Computed values

rock-salt RbF (001) surface, slab thickness = 14.4 Å by DFT-r2SCAN -> calculated band gap 5.71 eV [observed: bulk RbF (rocksalt, Fm-3m): band gap 10.5 eV (80 K, direct, Γ15(3/2)-Γ1 interband threshold, optical absorption)]
trigonal ZrSeTe (P3m1, no. 156), two-dimensional crystal, 1-layer by DFT-r2SCAN -> density of states within about 0.2 eV of the Fermi level 0.192 states/eV per atom
LiAlH4 (P-43m), Cd substituting for Al, 1 in 8 by r2SCAN+rVV10 -> net spin moment of the cell 1 μB, largest spin moment on one atom 0.074 μB
hexagonal BiMn (P6_3/mmc, no. 194) by DFT-PBE -> net magnetic moment 1.73 μB per atom [observed: saturation moment per atom 1.98 μB (low-temperature phase)]
monoclinic GaIn2N3 (C2/m, no. 12), V_In^× defect, in-plane biaxial strain of +2.25%, (10-10) orientation (pseudocubic {211}), 24-atom simulation cell, elemental phases as reference by DFT (LDA) (remark: doubtful: the cells may differ in a second way, such as a distortion that only some of them made, so their differences needn't come from the stated change) -> formation energy 3.35 eV
trigonal V2ScCs3O8 (P-3m1, no. 164), Vac_Cs^× defect (12-fold site), 28-atom host supercell by r2SCAN0 -> net spin moment of the cell 1 μB, largest spin moment on one atom 0.148 μB
rhombohedral In2PSb (R3m, no. 160) by DFT-PBE -> lattice constant a 4.449 Å, lattice constant c 21.91 Å, density 5.070 g/cm³, mean distance to the nearest neighbour 2.659 Å, shortest distance between two atoms 2.581 Å
OsRu3B8 (Amm2), neutral B-on-Ru antisite (site 2 of 2), 36-atom cell by DFT (LDA) -> mean outward shift of the defect site's first shell of neighbours -0.071 Å, largest shift of a host atom 0.122 Å
hexagonal Si2CGe (P6_3mc, no. 186) by SevenNet-0 (machine-learned potential) -> volume 14.8 Å³ per atom
6R-CaGe2 (R-3m, no. 166), Ca_i^× defect, 24-atom host supercell, Ca-rich regime by PET-OMat-S (machine-learned potential) -> formation energy 1.73 eV
tetragonal SnPb4S5 (100) surface (I4/mmm, no. 139), slab thickness = 8.5 Å by DFT-PBE -> mean distance to the nearest neighbour 2.737 Å, distance between the film's outermost nuclei 6.608 Å, shortest distance between two atoms 2.672 Å
Mg2SnSiP4 (I-4) by DFT-PBE -> volume 23.3 Å³ per atom
monoclinic TiGe2O6 (C2, no. 5) by DFT-PBEsol -> volume 15.2 Å³ per atom
orthorhombic MoW3S8 (Pmm2, no. 25), S_W^× defect (site 2 of 3), 24-atom host supercell by PBE+D3(BJ) -> calculated widest gap near the Fermi level 0.336 eV, calculated gap between filled and empty levels 0.000 eV [observed: Mo0.25W0.75S2 (alloy, P63/mmc): optical gap 1.9 eV (1 layer, reflectance contrast at room temperature)]
monoclinic MnSe (C2/m, no. 12), at a (11-20) biaxial strain of +2% by DFT-PBEsol -> lattice constant a 6.596 Å, lattice constant b 3.695 Å, lattice constant c 3.813 Å
rhombohedral Ga2TeSe (R3m, no. 160), two-dimensional crystal, 2 ML by HSE06@PBE (remark: doubtful) -> electron affinity 3.60 eV